formula; symmetry; case; method; remark; result; experimental value
MgCd2Mn3Te6; P4/mmm; at 3 GPa; PBEsol; -; net moment 1.13 μB/atom; -
TiSSe; -; sheet, -2.4% biaxial strain in its plane; BLYP; doubtful; work function 5.08 eV; -
beta-quartz SiO2; -; -; r²SCAN; -; volume 13.7 Å³/atom; volume = 13.23 Å³/atom (diffraction)
Ba2AgSb; Fm-3m; -; PBE0; -; theoretical band gap 0.96 eV; -
ordered Mg0.5Cd0.5S; R3m; -; r²SCAN; -; theoretical band gap 2.42 eV; -
SnGeSi2O8; Imm2; -; MACE-MPA-0+D3(BJ) (machine-learned potential); -; energy of formation -2.32 eV/atom; -
BaSrCdAs2; P3m1; -; PBE; -; "shear modulus (Hill average) 15.23 GPa; Young's modulus (Hill average) 39.48 GPa; elastic constant C11 66.00 GPa; elastic constant C12 32.11 GPa; elastic constant C13 25.11 GPa; elastic constant C33 28.74 GPa"; -
Cs2SnI6; Fm-3m; +0.75% biaxial strain in the (001) plane; LDA; -; theoretical band gap 0.00 eV; -
Na2Ti2Sb2O; I4/mmm; +1.2% biaxial strain in the (110) plane; MACE-MPA-0 (machine-learned potential); -; "energy relative to the unstrained cell 2.156 meV/atom; mean in-plane stress, positive in tension 1.357 GPa"; -
NbMo; Cmmm; +3% biaxial strain in the (100) plane; PBEsol; -; volume 16.9 Å³/atom; -
InGa2AlAs4; R3m; -3% uniaxial strain along [0001]; PBE; -; "lattice constant a 4.165 Å; lattice constant c 39.42 Å; density 4.887 g/cm³; mean distance to the nearest neighbour 2.475 Å; shortest distance from Al to its first shell of neighbours 2.432 Å; longest distance from Al to its first shell of neighbours 2.509 Å"; -
Pt2Si; P-62m; -; r2SCAN+SOC; -; volume 14.5 Å³/atom; Pt2Si (I4/mmm): volume = 15.49 Å³/atom (diffraction)